W17O47 (P2/m)
functional: r2SCAN+U+rVV10
remark: the magnetic order is undecided
maximum local moment m_max: 0.61 μB
magnetization: 0.06 T
absolute DOS spin polarization at EF: 6 %
magnetic energy difference ΔE = E_other − EFM (lowest-energy other order): 2 meV per magnetic atom

Ti15ReS32 (Cm)
functional: r²SCAN
maximum local moment m_max: 1.41 μB
magnetization: 0.00 T
magnetic energy difference ΔE = E_other − EFM (lowest-energy other order): -23 meV per magnetic atom

AgFe8Ga7Te8O48 (P312)
functional: HSE06
remark: the magnetic order is undecided
maximum local moment m_max: 4.14 μB
magnetization: 0.27 T
magnetic energy difference ΔE = E_other − EFM (lowest-energy other order): -6 meV per magnetic atom

NiPt3O6 (Cmmm)
functional: r2SCAN+U+rVV10
maximum local moment m_max: 1.73 μB
magnetization: 0.00 T
magnetic energy difference ΔE = E_other − EFM (lowest-energy other order): -4 meV per magnetic atom

Mo2Cu3O9 (P-1)
functional: HSE06
maximum local moment m_max: 0.75 μB
magnetization: 0.00 T
magnetic energy difference ΔE = E_other − EFM (lowest-energy other order): -3 meV per magnetic atom
experiment: Mo2Cu3O9 (monoclinic P2_1/m, P21/m): ordered moment = 0.69 μB (for Cu, 1.6 K, neutron powder diffraction)

Y3Sc2Ge3 (P63/mcm)
functional: r²SCAN
remark: the magnetic order is undecided
maximum local moment m_max: 0.15 μB
magnetization: 0.04 T
absolute DOS spin polarization at EF: 19 %
magnetic energy difference ΔE = E_other − EFM (lowest-energy other order): 3 meV per magnetic atom

Co3Mg2Si (R-3m)
functional: r²SCAN
remark: the magnetic order is undecided
maximum local moment m_max: 1.58 μB
magnetization: 0.00 T
absolute DOS spin polarization at EF: 0.00 %
magnetic energy difference ΔE = E_other − EFM (lowest-energy other order): -1 meV per magnetic atom

Mn2ThSi2 (I4/mmm)
functional: r²SCAN
maximum local moment m_max: 3.37 μB
magnetization: 0.00 T
absolute DOS spin polarization at EF: 0.00 %
magnetic energy difference ΔE = E_other − EFM (lowest-energy other order): -106 meV per magnetic atom
experiment: ordered moment = 1.75 μB (tetragonal, for Mn)